Task: estimate the MEAM (force field) result for PdCo$_6$ in C2/m.
Answer: volume 12 Å^3/atom

Q: What does PBE+U give for Pd$_2$Gd$_2$Mg in P4/mbm?
A: The volume is 23 Å^3/atom.

Task: estimate the GGA-PBEsol result for BAl$_2$Sb$_2$As in P3m1.
Answer: volume 24 Å^3/atom

Q: What does LDA give for AlB$_3$N$_2$P$_2$ in P3m1?
A: The DOS near E$_F$ (about ±0.2 eV) is 0.226 states/eV per atom.

Task: estimate the PET-OMat-S (machine-learned potential) result for ZnPbSSe in P3m1.
Answer: volume 29 Å^3/atom

Q: What does PET-OMat-S (machine-learned potential) give for ordered Sc$_{0.5}$Al$_{0.5}$N in C2/m?
A: The volume is 10 Å^3/atom.

Task: estimate the PET-MAD-S 1.6 (machine-learned potential) result for Al2PAs in R3m (-2.4% biaxial strain in the (0001) plane).
Answer: frequency of the lowest Γ-point optical mode (negative values denote imaginary frequencies) 89.08 cm^-1

Q: What does GGA-PBE give for Zn2HfSnO6 in R3 (-1% uniaxial strain along [0001])?
A: The conduction-band effective mass is 0.28 mₑ.

Q: What does rev-vdW-DF2 give for SiSbBr in P3m1 (same cell size and shape as SiSbI) (remark: doubtful)?
A: The DOS near E$_F$ (about ±0.2 eV) is 0.277 states/eV per atom.

Task: estimate the GGA-PBEsol result for MoPt2Si3 in Pmc21.
Answer: volume 15 Å^3/atom
When MoPt2Si3 (Pmc21) is measured, the volume is 14.57 Å³/atom (293 K, diffraction).

Task: estimate the Stillinger-Weber (force field) result for zinc-blende CdS in F$\bar{4}$3m (-1% (001) biaxial strain).
Answer: elastic strain energy 1.891 meV atom⁻¹ and average in-plane stress (σ$_{xx}$ + σ$_{yy}$)/2 (tensile > 0) -1.236 GPa

Q: What does GGA-PBE give for AlN in Fm-3m (+2% biaxial strain in the (111) plane, other dimensions held)?
A: The relative permittivity ε$_r$ (electronic contribution, averaged over directions) is 5.194, the static refractive index n(0) averaged over directions is 2.279 and the double refraction (n$_e$ − n$_o$) is -0.027.
As measured, unstrained AlN (P63mc) has an electronic permittivity of 4.6. As measured, unstrained AlN (wurtzite, P63mc) has a refractive index of 2.15 (300 K, infrared).

Task: estimate the SevenNet-0 (machine-learned potential) result for WAlN2 in P3m1 (+1.5% biaxial strain in the (0001) plane).
Answer: elastic strain energy 4.175 meV atom⁻¹ and average in-plane stress (σ$_{xx}$ + σ$_{yy}$)/2 (tensile > 0) 3.665 GPa

Q: What does GGA-PBEsol give for CuCaH$_3$ in Pm$\bar{3}$m?
A: The frequency of the lowest Γ-point optical mode (negative values denote imaginary frequencies) is 153.9 cm^-1.

Q: What does r²SCAN give for InSc$_2$YN$_4$ in R3m?
A: The volume is 12 Å^3/atom.

Task: estimate the PET-OMAD-S (machine-learned potential) result for Zn$_2$CdO$_3$ in Imm2 (+1.5% biaxial strain in (100), no Poisson relaxation).
Answer: elastic strain energy 5.244 meV atom⁻¹ and average in-plane stress (σ$_{xx}$ + σ$_{yy}$)/2 (tensile > 0) 4.134 GPa

Q: What does GGA-PBE give for GaAlAsSb in R3m (-1% biaxial strain in the (0001) plane)?
A: The elastic strain energy is 2.084 meV atom⁻¹ and the average in-plane stress (σ$_{xx}$ + σ$_{yy}$)/2 (tensile > 0) is -1.190 GPa.

Q: What does rigid-ion Morse (force field) give for ordered Mg$_{0.875}$Zn$_{0.125}$O in P2/m (+3% (010) biaxial strain)?
A: The elastic strain energy is 17.30 meV atom⁻¹ and the average in-plane stress (σ$_{xx}$ + σ$_{yy}$)/2 (tensile > 0) is 9.365 GPa.

Q: What does GGA-PBE give for In2GaNAs2 in P3m1 (at 4.5 GPa)?
A: The ΔV/V$_0$ is -6.798 %.

Q: What does MACE-MPA-0 (machine-learned potential) give for α-quartz SiO$_2$?
A: The volume is 13 Å^3/atom.
When it is measured, the volume is 12.56 Å³/atom (diffraction).

Task: estimate the PBE0@PBE result for ordered In$_{0.5}$Ga$_{0.5}$P in Cm (+1.5% axial strain along [100] at fixed cross-section).
Answer: computed E$_{gap}$ 2.0 eV
Measurements on unstrained In0.5Ga0.5P (alloy, F-43m) find a band gap of 1.9 eV (298 K, direct, random alloy (disordered Ga/In)).

Q: What does r²SCAN give for Co7Si4 in P-6m2 (spins ferromagnetic)?
A: The net magnetic moment μ is 0.5 Bohr magnetons per atom.

Task: estimate the HSE06@PBE result for Zn$_2$MgO$_3$ in R3.
Answer: computed direct gap E$_g$,dir 3.312 eV
In experiments on Zn2MgO3 (alloy, P63mc), the band gap is 3.99 eV (film, optical transmission).

Q: What does PBEsol+D3(BJ) give for HgSnSe3 in P3m1?
A: The DOS near E$_F$ (about ±0.2 eV) is 0.520 states/eV per atom.

Q: What does rSCAN give for a sheet of Sn3PbO4 (-1.6% uniaxial strain in its plane, at right angles to a shortest lattice vector) (remark: doubtful)?
A: The E$_{vac}$ − E$_{VBM}$ is 5.8 eV.

Task: estimate the GGA-PBE result for TaGaO$_4$ in I4$_1$/amd (remark: doubtful).
Answer: harmonic mean of the directional hole effective masses 1.026 mₑ

Q: What does GGA-PBEsol give for Al$_3$Ga$_2$InN$_6$ in P3m1 (-3% axial strain along [0001] at fixed cross-section)?
A: The harmonic mean of the directional hole effective masses is 0.820 mₑ, the elastic strain energy is 12.07 meV atom⁻¹ and the stress along the uniaxial loading direction (positive for tension) is -10.98 GPa.

Q: What does GGA-PBE give for Ti$_3$Te$_4$ in C2/m (-1% (001) biaxial strain)?
A: The longest Ti bond length in the first coordination shell is 3.424 Å and the ε$_{zz}$ (z normal to the (001) plane) is 0.543 %.

Q: What does GGA-PBEsol give for CsCl-type KI (remark: without LO-TO splitting)?
A: The top zone-centre optical mode is 75 cm^-1.
When KI (Fm-3m) is measured, the highest zone-centre phonon is 101 cm⁻¹ (film, far-infrared transmission).

Q: What does PET-OMat-S (machine-learned potential) give for SnPd in R$\bar{3}$m?
A: The volume is 20 Å^3/atom.
Experiment gives SnPd (Pnma) a volume of 18.74 Å³/atom (diffraction).

Q: What does GGA-PBE give for ordered HgSe$_{0.4}$Te$_{0.6}$ in Cm (remark: doubtful: it includes the strain energy of another functional's geometry)?
A: The E$_{form}$ is -0.2 eV per atom.

Q: What does PET-OMat-S (machine-learned potential) give for TiZrHf$_2$N$_4$ in P2/m (-0.5% (001) biaxial strain)?
A: The volume is 11 Å^3/atom.